compound, symmetry, system, method, remark, result, measured
hexagonal Mg15Si, "P-6m2, no. 187", "neutral Vac_Mg (site 4 of 5), 48-atom cell, Si-rich", OFR2, doubtful: it includes the strain energy of another functional's geometry, formation enthalpy 0.68 eV, -
orthorhombic Fe2CoNi3, "Cmmm, no. 65", "neutral C_i, 36-atom cell, from the pure elements", PET-OMat-S (machine-learned potential), -, formation enthalpy 0.84 eV, -
triclinic Na4NiTeO6, "P-1, no. 2", "neutral Vac_Na (site 1 of 5), 48-atom cell, from the pure elements", GGA-PBEsol, -, formation enthalpy 2.30 eV, -
Heusler MnCo2Ge, -, "Fe_Ge, 1 in 8", GGA-PBEsol, -, DOS near EF (about ±0.4 eV) 0.434 states/eV per atom; spin polarization near the Fermi level 52.65 %; net spin magnetization integrated over the cell 44 Bohr magnetons; largest atomic spin magnetic moment 3.000 Bohr magnetons, -
orthorhombic Sr4Cu3Ga, "Pmm2, no. 25", -, r²SCAN, -, DOS near EF (about ±0.4 eV) 0.645 states/eV per atom, -
cubic Ra2CaPtO6, "Fm-3m, no. 225", "N_O, 1 in 24", GGA-PBEsol, -, substitutional energy 3.88 eV, -
TiSn4S5Se5, -, "P_S (site 1 of 5) in a sheet, 1 in 10", HSE, doubtful, workfunction 6.40 eV, -
Cu3PSe4, Pmn21, -, CAM-B3LYP, -, calculated largest gap near EF 3.673 eV; calculated gap between the highest occupied and lowest unoccupied levels 3.673 eV, band gap 1.35 eV (optical band gap)
orthorhombic La2Te5, "Cmcm, no. 63", "neutral La_i, 28-atom cell", r²SCAN+SOC, "doubtful: the cell, or its vacuum, may be too small for this result", DOS near EF (about ±0.4 eV) 0.262 states/eV per atom, -
zinc-blende GaP, -, "Mo_Ga, 1 in 16", r²SCAN+D3(BJ), -, substitutional energy 2.44 eV, -
rhombohedral Sc2InGaN4, "R3m, no. 160", "Hg_In, 1 in 4", r²SCAN, -, net spin magnetization integrated over the cell 1 Bohr magnetons; largest atomic spin magnetic moment 0.166 Bohr magnetons, -
Ba2Au2Al6Si3, I4mm, "neutral Al vacancy (4-fold site), 26-atom cell, from the pure elements", r²SCAN+SOC, doubtful: it includes the strain energy of another functional's geometry, formation enthalpy 0.38 eV, -